rock-salt ZrC (Fm-3m)
functional: PBEsol
cell length a: 4.669 Å
crystal density: 6.738 g cm⁻³
mean nearest-neighbor separation: 2.334 Å
average distance from C to its 6 nearest neighbors: 2.334 Å
expt.: a = 4.698 Å (cubic), density 6730 kg/m³

B1 lutetium monosulfide
functional: PBEsol
cell length a: 5.307 Å
crystal density: 9.199 g cm⁻³
mean nearest-neighbor separation: 2.654 Å
distance from lutetium to the closest atom in its first coordination shell: 2.654 Å
longest center-to-vertex distance in the Lu coordination polyhedron: 2.654 Å
expt.: a = 5.355 Å (NaCl type, 298 K)

rosiaite (lead metaantimonate), at 3 GPa
functional: PBEsol
cell length a: 5.313 Å
c-axis length: 5.244 Å
crystal density: 7.082 g cm⁻³
mean nearest-neighbor separation: 2.059 Å
distance from lead to the closest atom in its first coordination shell: 2.515 Å
longest center-to-vertex distance in the Pb coordination polyhedron: 2.515 Å
expt.: PbSb2O6 (hexagonal, P-31m) at ambient pressure: a = 5.298, c = 5.375 Å (X-ray diffraction)

BaMg2Sb2 (P-3m1)
functional: PBEsol
cell length a: 4.762 Å
c-axis length: 8.058 Å
crystal density: 4.506 g cm⁻³
mean nearest-neighbor separation: 3.008 Å
expt.: a = 4.77, c = 8.1 Å (diffraction), density 4.47 g/cm³ (Al2CaSi2 type, X-ray density)